First-principles data

* Li2 O4 Te1 (#63): DFT-PBEsol (remark: without LO-TO splitting) maximum zone-center phonon frequency (no LO-TO splitting) 789 1/cm
* MgSn2ZnO4 (Pmmm): DFT-PBE (remark: doubtful: it relaxed to a cell whose proportions differ from the given one's by over 8%) formation energy from the elements -1.22 eV per atom
* MoW2N3 (P-62c), -1% biaxial strain in the (11-20) plane: DFT-PBEsol (11$\bar{2}$0) out-of-plane strain 0.726 %
* hexagonal LiO (#194), [11$\bar{2}$0] axis strained uniaxially by +1.6%: DFT-PBE (remark: without LO-TO splitting) maximum zone-center phonon frequency (no LO-TO splitting) 799 1/cm [observed: unstrained LiO (P63/mmc): highest zone-centre phonon 790 cm⁻¹ (powder, Raman)]
* cubic SrTiO$_{3}$, P = 4.5 GPa: DFT (LDA) calculated direct band gap 2.194 eV [observed: SrTiO3 (cubic perovskite, Pm-3m) at ambient pressure: smallest direct gap 3.75 eV]
* Ca2BiTaO6 (I4/m): DFT (LDA) ρ$_{calc}$ 6.945 g/cm³, mean nearest-neighbor separation 2.088 Å, lattice parameter a 5.697 Å, c 8.341 Å, mean Ca-site bond distance (CN = 8) 2.655 Å
* Ge1 Si1 (#51), (100)-plane biaxial strain: -1.2%: Tersoff (force field) (remark: without LO-TO splitting) maximum zone-center phonon frequency (no LO-TO splitting) 519 1/cm [observed: Si0.5Ge0.5 (diamond-type random alloy, Fd-3m): highest zone-centre phonon 490 cm⁻¹ (film, 300 K, Raman scattering)]
* AgCu2Sn (Pmn21), -0.5% biaxial strain in the (001) plane: DFT-PBEsol cell volume per atom 15.3 A^3/atom
* N5 Nb3 V2 (#38): DFT-PBEsol formation energy from the elements -1.33 eV per atom
* Cd5 S3 Se2 (#160), [0001] axis strained uniaxially by +0.75%: Stillinger-Weber (force field) cell volume per atom 26.1 A^3/atom
* As1 Mn2 (#129), [110] axis strained uniaxially by +2.4%: DFT-PBEsol ⟨ε$_{⊥}$⟩ -0.498 %
* Pb2FeTaO6 (P4/mmm), +2.4% biaxial strain in the (001) plane, other dimensions held: DFT-r2SCAN (remark: not the ground state) density of states within about 0.2 eV of the Fermi energy 0.044 states/eV per atom, spin polarization around the Fermi energy -28.87 %, largest atomic spin magnetic moment 3.957 Bohr magnetons, strain energy E$_{s}$ 19.09 meV per atom, average in-plane stress (tensile positive) 9.313 GPa [observed: unstrained Pb2FeTaO6 (alloy, R3m): ordered moment 3.08 μB (for Fe, 10 K, neutron powder diffraction)]
* alpha-cristobalite SiO2 (P41212): PET-MAD-S 1.6 (machine-learned potential) cell volume per atom 14.4 A^3/atom [observed: volume 14.35 Å³/atom (diffraction)]
* Cd1 O2 Sn1 (#99): vdW-DF-cx (remark: without LO-TO splitting) maximum zone-center phonon frequency (no LO-TO splitting) 466 1/cm
* Br6 Ce1 La1 (#174), +2% uniaxial deformation along [11$\bar{2}$0], cell otherwise fixed: PBE+D3(BJ)+U largest atomic spin magnetic moment 0.991 Bohr magnetons
* moissanite-6H (SiC), input structure: variant 1 in space group P63mc: revPBE (remark: doubtful: it includes the strain energy of another functional's geometry) energy difference ΔE with respect to the P3m1 phase -0.31 meV per atom